| compound | symmetry | system | method | remark | result | measured |
|---|---|---|---|---|---|---|
| CsHf20HTe8 | Pmm2 | - | r2SCAN+rVV10 | - | cell volume per atom 27.6 A^3/atom | - |
| Zn4PSeSCl | Pmmn | - | HSE06 | - | calculated bandgap 1.97 eV | - |
| (2 2 1) LiMg2Ni surface | Fm-3m | non-spin-polarized | r2SCAN | - | specific surface energy 1.03 J/m² | - |
| Ti5MoSb3 | P63/mcm | - | r2SCAN | - | formation energy per atom -0.39 eV per atom | - |
| Li2Cu12Ni2Te15 | Pm | - | PBEsol | - | compression modulus 36 GPa | - |
| Na2(BH4)Cl | P4/nbm | - | r2SCAN+rVV10 | - | total magnetic moment per atom 0.00 μB per atom | - |
| fergusonite LaNbO4 | C2/c | - | r2SCAN | without LO-TO splitting | ω_max(Γ) 803 cm-1 | highest zone-centre phonon 803 cm⁻¹ (at room temperature, by Raman spectroscopy, on a polycrystal) |
| (0001) tellurium(I) iodide surface | P-3m1 | - | r2SCAN+D4 | - | ionization energy 5.98 eV | - |